Calculated properties

formula; symmetry; system; functional; result; measured
AlZrV2O6; No. 146; -; hybrid DFT (HSE06); theoretical E_gap 1.82 eV; -
RbCuO; No. 139; -; r²SCAN+U; "theoretical smallest direct band-gap energy E_g,dir 1.87 eV; theoretical E_g (with SOC) 1.87 eV"; -
Hg4SiSe6(010) slab; No. 21; -; r²SCAN+rVV10; γ_surf 0.25 J m⁻²; -
Tl2Ca2O5; Cmc21; -; DFT (r2SCAN); total magnetic moment per atom 0.00 Bohr magnetons per atom; -
LiSc2CoC4; No. 71; -; DFT (PBEsol); mean atomic volume 10.3 Å³/atom; -
CrNbO4; No. 60; -; r²SCAN+U; "G 112 GPa; elastic modulus (E) 292 GPa"; CrNbO4 (alloy, P42/mnm): shear modulus 100 GPa, Young's modulus 253 GPa
RbKLiFeF6; No. 216; -; DFT (r2SCAN); "G 27 GPa; elastic modulus (E) 69 GPa"; -
Sr3UO6; P21/c; temperature: 300; hybrid DFT (HSE06); "largest eigenvalue of the HSE06 κ_l tensor at 300 K 1.69 W/(m K); HSE06-BTE average κ_lat at 300 K with no isotope scattering 1.64 W/(m K); proportion of heat-carrying phonon scattering due to 4-phonon interactions at 300 K (Peierls-Boltzmann equation, HSE06 hybrid functional) 23.4 %; MFP below which phonons contribute 50% of κ_lat at 300 K (HSE06, BTE) 11.5 nm; HSE06 lattice thermal conductivity in the a direction at 300 K from the phonon BTE 1.69 W/(m K); HSE06 phonon thermal conductivity in the b direction at 300 K from Boltzmann transport theory 1.64 W/(m K)"; -
LaTbSbS; No. 160; -; r²SCAN, with independent particles; "imaginary refractive index k of the film at 193 nm 1.79; film refractive index at 193 nm 1.97"; -
Sc6CrS8; I4/mmm; -; r²SCAN+rVV10; formation energy per atom -2.03 eV per atom; -
TaNb5Sn2; P4/mmm; -; DFT (r2SCAN); formation energy per atom -0.14 eV per atom; -
ordered Sn0.5Ge0.5SbTe; No. 156; -; r²SCAN+rVV10; formation energy per atom -0.10 eV per atom; -
SrAs2Te8Se2; No. 20; -; HSEsol; mean atomic volume 32.2 Å³/atom; -
La2SnS5; No. 55; -; r²SCAN+rVV10 with independent particles and HSE06's gap, at long wavelengths; "IPA birefringence Δn(0) in the static limit 0.155; zero-frequency IPA refractive index n(0) 3.04"; -
Mg2Ni3Ge; R-3m; -; r²SCAN+rVV10; total magnetic moment per atom 0.00 Bohr magnetons per atom; -
Mg3MoO6; No. 146; -; DFT (r2SCAN); "G 79 GPa; elastic modulus (E) 202 GPa"; -